Formula  Symmetry  System  observed  Functional  Remark  Calculated bandgap [eV]
Bi2Te3O10  #15  (001) plane strained biaxially by -2.25%  -  PBEsol  -  2.18
SrMnSn  #129  external pressure of 1.5 GPa  -  r2SCAN  doubtful: the gap is so narrow that the bands may be crossed or inverted  0.07
Sn3Si5C6Ge2  P3m1  -  -  HSE06  -  0.00
Ag3PO4 (silver phosphate)  #215  -  -  HSE06  -  1.41
Sn3Ge2Si7  #156  -  -  LDA  doubtful: the gap is so narrow that the bands may be crossed or inverted  0.02
wurtzite BeO  P63mc  +1.8% shear strain between [11-20] and [1-100]  unstrained BeO (wurtzite, P63mc): band gap 10.6 eV  DSH  -  11.48
Ta5W4Co  #123  -  -  HSE06  -  0.00
B7P2AsSb4  #160  -  -  LDA  -  0.37